Calculated properties

Within SevenNet-l3i5 (machine-learned potential), CuAgBr6 (#148) (remark: doubtful: it relaxed to a cell whose proportions differ from the given one's by over 8%) is found to have a cell volume per atom of 28.5 Å³/atom.
SnHgSe (#160) was studied in SevenNet-0 (machine-learned potential), where its cell volume per atom equals 37.8 Å³/atom.
Within CHGNet 0.3.0 (machine-learned potential), LiTaO3 (Pnma) (at 3 GPa) is found to have a cell volume per atom of 10.4 Å³/atom. Experiment gives LiTaO3 (R3c) at ambient pressure a volume of 10.57 Å³/atom (293 K, diffraction).
K2H4CoS2O10 (#2) was studied in PET-OMat-S (machine-learned potential), where its cell volume per atom equals 12.3 Å³/atom.
Within r2SCAN, CuMoZr6 (#47) is found to have a cell volume per atom of 20.6 Å³/atom.
tetragonal perovskite MnKF3 (#140) (under uniaxial strain of +3% in the [001] direction) was studied in LDA (remark: not the ground state), where its cell volume per atom equals 13.8 Å³/atom. When unstrained MnKF3 (Pm-3m) is measured, the volume is 14.66 Å³/atom (190 K, diffraction).
Within PBEsol, Mo2TaB2 (#127) ((001) biaxial strain, ε = +2.4%) is found to have a cell volume per atom of 12.0 Å³/atom.
TiRuBi2O6 (#166) was studied in r2SCAN, where its cell volume per atom equals 12.8 Å³/atom.
WTi4N5 (#139) was studied in r2SCAN, where its cell volume per atom equals 9.7 Å³/atom.
InPt2Ti2 (#127) was studied in LDA, where its cell volume per atom equals 16.3 Å³/atom.
Within PET-OMAD-S (machine-learned potential), Ag3Ni2Y3 (#189) ((0001) biaxial strain, ε = -2%) is found to have a cell volume per atom of 19.3 Å³/atom.
FePd (R-3m) was studied in EAM (force field), where its cell volume per atom equals 13.3 Å³/atom.
C4H6I2N2Zn (#63) (under 0.5 GPa pressure) was studied in r2SCAN+D3(BJ)-ATM, where its cell volume per atom equals 16.2 Å³/atom. Experimentally, C4H6I2N2Zn (Cmcm) at ambient pressure has a volume of 17.37 Å³/atom (220 K, diffraction).
Within HSE06+D3, C4H4N8 (P21/c) (at 1.5 GPa) is found to have a cell volume per atom of 9.6 Å³/atom. Experiment gives C4H4N8 (P21/c) at ambient pressure a volume of 10.52 Å³/atom (293 K, diffraction).
Within PBEsol, TaLaBa2O6 (#14) is found to have a cell volume per atom of 15.9 Å³/atom.
Within r2SCAN, BiCa3O6 (#148) is found to have a cell volume per atom of 14.8 Å³/atom.